Calculated properties

Ag3 Ti2 in P4/nmm, #129 by LDA => density of states within about 0.2 eV of the Fermi level 0.635 states/eV per atom, spin polarisation near the Fermi level 4.39 %, largest spin moment on one atom 0.429 μB
ordered Sn0.5Si0.5P in I-42d, #122 by TASK => density of states within about 0.2 eV of the Fermi level 0.082 states/eV per atom
Cr1 Ge1 Mn1 V1 in F-43m, #216 by PBEsol+SOC (remark: doubtful) => density of states within about 0.2 eV of the Fermi level 0.773 states/eV per atom, largest spin moment on one atom 1.398 μB, largest orbital moment on one atom, in size 0.018 μB
As2 Pd1 U1 in P4/nmm, #129 by HSE06 => density of states within about 0.2 eV of the Fermi level 0.365 states/eV per atom, spin polarisation near the Fermi level 43.48 %, largest spin moment on one atom 1.827 μB; vs lab value: ordered moment 1.69 μB (for U, at 8.7 K, by neutron diffraction)
Nb2 Sc1 Ta6 in P-3m1, #164, +2% uniaxial deformation along [11-20], cell otherwise fixed by r2SCAN => density of states within about 0.2 eV of the Fermi level 1.134 states/eV per atom, energy relative to the unstrained cell 4.976 meV/atom, uniaxial stress, positive in tension 4.562 GPa
B1 Ir3 La1 in Pm-3m, #221 by LDA => density of states within about 0.2 eV of the Fermi level 0.538 states/eV per atom
Al5 Sr2 Zn3 in P-4m2, #115, (110) plane strained biaxially by +3% by HSE06 => density of states within about 0.2 eV of the Fermi level 0.314 states/eV per atom
Ni1 Pd5 Si3 in I-4m2, #119, -1% [100] uniaxial strain by HSEsol => density of states within about 0.2 eV of the Fermi level 0.337 states/eV per atom, energy relative to the unstrained cell 0.823 meV/atom, uniaxial stress, positive in tension -1.760 GPa
Pb4 Pt1 S2 Se3 in R3m, #160 by PBEsol => density of states within about 0.2 eV of the Fermi level 0.313 states/eV per atom
Cr1 Rh1 Te1 in Cmcm, #63, pressurized to 4 GPa by r2SCAN+D3(BJ) => density of states within about 0.2 eV of the Fermi level 0.411 states/eV per atom, shear modulus (Hill average) 60.89 GPa, Young's modulus (Hill average) 148.8 GPa, Poisson's ratio (Hill average) 0.222
B2 Fe1 in P6/mmm, #191, fixed AlB2 cell by PBEsol => density of states within about 0.2 eV of the Fermi level 0.703 states/eV per atom, mean Fermi velocity 3.008 10⁵ m/s, spin polarisation near the Fermi level 0.25 %, largest spin moment on one atom 2.544 μB
Ge4 Nb1 Ta2 Ti3 in Amm2, #38, (001) plane strained biaxially by -2% by SOGGA => density of states within about 0.2 eV of the Fermi level 0.334 states/eV per atom